Hf4ZrRh in P4/mmm by r²SCAN → mean atomic volume 20.7 A^3/atom
tetragonal AgO4Rb2V in I-42m, No. 121, external pressure of 2.5 GPa by PBEsol → mean atomic volume 17.5 A^3/atom
davemaoite (CaO3Si) in Pm-3m, No. 221 by MACE-MPA-0 (machine-learned potential) → mean atomic volume 9.4 A^3/atom; vs experiment: CaO3Si (P-1): volume 12.56 Å³/atom (diffraction)
monoclinic Ga2S5 in C2/m, No. 12 by LDA → mean atomic volume 19.8 A^3/atom
hexagonal BaBr2, -1.5% [1-100] uniaxial strain by r²SCAN → mean atomic volume 34.2 A^3/atom; vs experiment: unstrained BaBr2 (Pnma): volume 33.90 Å³/atom (diffraction)
CsCl-type InRh in Pm-3m, No. 221, under biaxial strain of -0.8% in the (110) plane by HISS → mean atomic volume 16.0 A^3/atom; vs experiment: unstrained InRh (Pm-3m): volume 16.32 Å³/atom (diffraction)
orthorhombic CClF3 in Cmc2_1, No. 36, external pressure of 2 GPa by rVV10 → mean atomic volume 13.6 A^3/atom
orthorhombic InMg2 in Immm, No. 71 by optPBE-vdW → mean atomic volume 23.3 A^3/atom
HfRu2Si2 in I4/mmm by r2SCAN+rVV10 → mean atomic volume 15.2 A^3/atom
orthorhombic AlNb5 in Cmmm, No. 65, external pressure of 7.5 GPa by PBEsol → mean atomic volume 16.5 A^3/atom
orthorhombic Al2GaN4Sc in Pmm2, No. 25, under biaxial strain of +1.5% in the (001) plane by PET-OMat-S (machine-learned potential) → mean atomic volume 12.0 A^3/atom
γ-BrH4N by PBEsol+D3 → mean atomic volume 9.9 A^3/atom; vs experiment: volume 11.70 Å³/atom (diffraction)
orthorhombic Ag2Ca in Imma, No. 74, under biaxial strain of +1.5% in the (010) plane by LDA → mean atomic volume 21.8 A^3/atom; vs experiment: unstrained Ag2Ca (Imma): volume 23.05 Å³/atom (diffraction)
2H-AlCuO2 in P6_3/mmc, No. 194, under biaxial strain of -2.4% in the (11-20) plane by PBEsol → mean atomic volume 9.6 A^3/atom; vs experiment: unstrained AlCuO2 (P63/mmc): volume 9.99 Å³/atom (diffraction)
monoclinic ordered GeS1.5Se0.5 in Pm, No. 6 by rVV10 → mean atomic volume 21.3 A^3/atom
CsRbLi4Cl6 in C2/m by SevenNet-0+D3(BJ) (machine-learned potential) → mean atomic volume 23.3 A^3/atom
C15 Co2Ta in Fd-3m, No. 227 by PBEsol → mean atomic volume 12.2 A^3/atom; vs experiment: volume 12.59 Å³/atom (diffraction)
YRu2Ge2 in I4/mmm by HISS → mean atomic volume 17.3 A^3/atom; vs experiment: volume 17.56 Å³/atom (diffraction)
ZrSiC2 in P63mc by PET-OMAD-S (machine-learned potential) → mean atomic volume 13.2 A^3/atom
cubic AgMgY2 in Fm-3m, No. 225 by PET-OMAD-S (machine-learned potential) → mean atomic volume 24.5 A^3/atom
trigonal As3Ga3InSb in P3m1, No. 156 by PBEsol → mean atomic volume 25.5 A^3/atom
InO in Immm by PBEsol → mean atomic volume 18.0 A^3/atom
trigonal B2C8HgN8 in P-3m1, No. 164 by r2SCAN+D3(BJ) → mean atomic volume 16.4 A^3/atom
tetragonal Au3MgZr2 in P4/mmm, No. 123 by PBEsol → mean atomic volume 18.4 A^3/atom